Simulation summary

boron trioxide (space group Cc) was studied in r2SCAN0, where its calculated least direct gap equals 11.27 eV, its density equals 3.28 g/cm³ and its energy above competing phases equals 81 meV/atom. Experiment gives B2O3 (amorphous) a density of 1.84 g/cm³ (293 K).
Within HSE06, AlSi4C4N (space group R3m) is found to have a calculated least direct gap of 4.20 eV.
Within r2SCAN+U, BeCoAlO4 (space group Pnma) is found to have a calculated least direct gap of 2.82 eV.
Within HSE06, In3As4F9 (space group R-3m) is found to have a calculated least direct gap of 0.74 eV and a calculated band gap with spin-orbit coupling of 0.65 eV.
ordered Be2GaGe1.5Si0.5N5 (space group C2) was studied in r2SCANh, where its calculated least direct gap equals 4.56 eV.
Within HSE06, LiMgIrH6 (space group P-31c) is found to have a calculated least direct gap of 4.80 eV and a calculated band gap with spin-orbit coupling of 4.44 eV.
tetragonal WO3 (space group P4/ncc) was studied in HSE06, where its calculated least direct gap equals 2.41 eV and its calculated band gap with spin-orbit coupling equals 2.37 eV. In experiments on WO3 (P21/c), the smallest direct gap is 3.5 eV (direct optical gap, photoelectrochemical). In experiments on WO3 (γ, monoclinic I), the band gap is 2.6 eV (298 K).
CsRbSrSi4 (space group P21) was studied in HSE06, where its calculated least direct gap equals 2.01 eV and its calculated band gap with spin-orbit coupling equals 1.91 eV.
NdCu2O4 (space group C2/c) was studied in r2SCANh (remark: 4f levels left out), where its calculated least direct gap equals 1.58 eV.
Within HSE06, lanthanum zirconate (space group Fd-3m) is found to have a calculated least direct gap of 5.60 eV.
SrZr3N3S2F (space group Amm2) was studied in HSE06, where its calculated least direct gap equals 2.19 eV and its calculated band gap with spin-orbit coupling equals 2.16 eV.
Within HSE06, scandia (space group R-3c) is found to have a calculated least direct gap of 6.18 eV. Measurements on Sc2O3 (Ia-3) find a band gap of 6.3 eV.